Calculated properties

At the revPBE level, Ru₂NbSr₃O₉ [Cmmm] ((001) in-plane biaxial strain of +2%, no out-of-plane cell relaxation) shows a DOS near E_F (about ±0.4 eV) of 0.375 states/eV per atom, a spin polarization near the Fermi level of -33.38 % and a maximum local spin moment of 0.976 μ_B.

Experimentally, Ag (Fm-3m) has a volume of 17.05 Å³/atom (293 K, diffraction). At the r2SCAN meta-GGA level, Ag [Im3̄m] shows a V/N of 17.4 Å³ per atom.